Computed values

DFT-PBE run on monoclinic ordered Sn0.2Si0.3Ge0.5 (Cm, #8), In incorporated on the Si sublattice (site 2 of 3), 1 in 9 finished: lattice constant a = 7.212 Å, lattice constant b = 4.170 Å, lattice constant c = 17.11 Å, mean distance from the doped site to its 4 nearest neighbours = 2.641 Å, change in volume per atom = 1.592 %
DFT-PBE run on trigonal Cd8S4Te3Se (P3m1, #156), P incorporated on the S sublattice (site 2 of 2), 25% P finished: lattice constant a = 8.688 Å, lattice constant c = 7.344 Å, mean distance from the doped site to its 4 nearest neighbours = 2.520 Å, change in volume per atom = -0.571 %
DFT (r2SCAN) run on trigonal AgCu2 (P-3m1, #164) finished: lattice constant a = 2.712 Å, lattice constant c = 6.415 Å, density = 9.550 g/cm³, mean distance to the nearest neighbour = 2.566 Å, shortest distance between two atoms = 2.493 Å
DFT (LDA) run on Al3InN4 (Pm-3m), C substituting for N (next to 6 Al), 3.12% C finished: lattice constant a = 4.225 Å, mean distance from the doped site to its 6 nearest neighbours = 2.089 Å, change in volume per atom = 0.118 %
PBE+D3(BJ) run on monoclinic Pt5S5Se3Te2 (Cm, #8), Bi incorporated on the Pt sublattice (next to 1 S, 3 Se and 2 Te), 10% Bi finished: lattice constant a = 21.73 Å, lattice constant b = 3.717 Å, lattice constant c = 8.475 Å, mean distance from the doped site to its 6 nearest neighbours = 2.848 Å, change in volume per atom = 5.398 %
DFT-PBE run on orthorhombic CuSeS (Pca21, #29) finished: lattice constant a = 6.005 Å, lattice constant b = 6.018 Å, lattice constant c = 6.010 Å, density = 5.339 g/cm³, mean distance to the nearest neighbour = 2.288 Å, shortest distance between two atoms = 2.211 Å
DFT-PBE run on cubic Mo (molybdenum) (Im-3m, #229), substitutional Pb atom, 3.12% Pb finished: lattice constant a = 3.177 Å, mean distance from the doped site to its 8 nearest neighbours = 2.848 Å, change in volume per atom = 1.465 %
PBE+D3(BJ) run on orthorhombic Sb2Se3 (antimony(III) selenide) (Pnma, #62) finished: lattice constant a = 11.69 Å, lattice constant b = 3.989 Å, lattice constant c = 11.33 Å; vs lab value: a = 11.77, b = 3.962, c = 11.62 Å (diffraction, on the paper's own axes)
DFT (r2SCAN) run on tetragonal Hf2CN (P4/mmm, #123), S incorporated on the N sublattice, 12.5% S finished: lattice constant a = 3.268 Å, lattice constant c = 4.605 Å, mean distance from the doped site to its 6 nearest neighbours = 2.462 Å, change in volume per atom = 2.880 %
DFT (r2SCAN) run on C15 HfZn2 (Fd-3m) finished: lattice constant a = 7.275 Å; vs lab value: a = 7.32 Å (diffraction)
PBE+D3(BJ) run on PtS2 (P-3m1) finished: lattice constant a = 3.579 Å, lattice constant c = 4.674 Å, density = 8.302 g/cm³, mean distance to the nearest neighbour = 2.392 Å, mean spacing of the layers = 4.674 Å; vs lab value: a = 3.54, c = 5.02 Å (CdI2 type (C6)), density 7.85 g/cm³ (300 K)
DFT-PBEsol run on monoclinic ordered Ge0.4Si0.6 (Cm, #8), B incorporated on the Si sublattice (next to 1 Ge and 3 Si), 1 in 18 finished: lattice constant a = 6.684 Å, lattice constant b = 19.39 Å, lattice constant c = 3.862 Å, mean distance from the doped site to its 4 nearest neighbours = 2.083 Å, change in volume per atom = -3.118 %
r²SCAN+D3(BJ) run on monoclinic WSeS (tungsten sulfoselenide) (C2/m, #12), Sb incorporated on the Se sublattice (site 1 of 2), 1 in 8 finished: lattice constant a = 26.41 Å, lattice constant b = 3.236 Å, lattice constant c = 5.600 Å, mean distance from the doped site to its 3 nearest neighbours = 2.763 Å, change in volume per atom = 1.456 %
DFT-PBEsol run on fcc copper finished: lattice constant a = 3.571 Å; vs lab value: a = 3.61 Å (fcc, 298 K)
DFT-PBE run on GeSi2C2Sn (P3m1), Ga substituting for Ge, 11.1% Ga finished: lattice constant a = 3.519 Å, lattice constant c = 8.840 Å, mean distance from the doped site to its 3 nearest neighbours = 2.304 Å, change in volume per atom = -0.018 %
PBE+D3(BJ) run on TaMo3Se8 (P-6m2) finished: lattice constant a = 3.315 Å, lattice constant c = 25.32 Å